Calculated properties

The (010) surface of Nb2W2Mo [Fmm2] (6.8 Å film) was studied in r²SCAN, where its theoretical electronic band gap equals 0.0 eV.
Within HSE06, a ScTiCu₄Al₂(110) slab [I4₁/amd] (slab thickness = 8.6 Å) is found to have a theoretical electronic band gap of 0.0 eV.
Within mBEEF, Mo4ReS9Te [Cm] is found to have a theoretical electronic band gap of 0.0 eV.
Within TASK, the (010) surface of Cs2BaI4 [C2/m] (10.1 Å film) is found to have a theoretical electronic band gap of 5.6 eV.
a Ba₂PtSi(112̄0) slab [R3m] (slab thickness = 6.5 Å) was studied in HSE06, where its theoretical electronic band gap equals 0.0 eV.
A sheet of MnNi2S6 [C2/m] (1 layer) was studied in LDA, where its theoretical electronic band gap equals 0.0 eV.
a PdAgSn₄(101) slab [P4/mmm] (slab thickness = 11.4 Å) was studied in HSE06, where its theoretical electronic band gap equals 0.0 eV.
Within HSE06, the (11-20) surface of ScCuSe2 [P3m1] (15.5 Å film) is found to have a theoretical electronic band gap of 1.8 eV.
The (110) surface of Ba2SrMg [P4mm] (15.0 Å film) was studied in HSE06, where its theoretical electronic band gap equals 0.0 eV.
Within RS-DDH, Mg₂Hg₂SeS₃ [Pm] is found to have a theoretical electronic band gap of 1.9 eV.
Within GAM, an ultrathin sheet of HfZr₂Se₂Te₄ [Cm] (2-layer-thick film) is found to have a theoretical electronic band gap of 0.0 eV.
famatinite-type Cu₃SbSe₄ was studied in PBEsol, where its theoretical electronic band gap equals 0.0 eV. Measurements on it find a band gap of 0.31 eV.
Within PBEsol, a TiRu₂Pt₂Al₃(110) slab [P4mm] (slab thickness = 8.7 Å) is found to have a theoretical electronic band gap of 0.0 eV.
Li8O2BrCl3 [Amm2] was studied in PBEsol, where its theoretical electronic band gap equals 4.9 eV.
Within HSE03, IrCo₂Ni [P6̄m2] is found to have a theoretical electronic band gap of 0.0 eV.
Within HSE06, a Sr₂Ag₂ZrS₅(010) slab [C2/m] (slab thickness = 7.7 Å) is found to have a theoretical electronic band gap of 2.9 eV.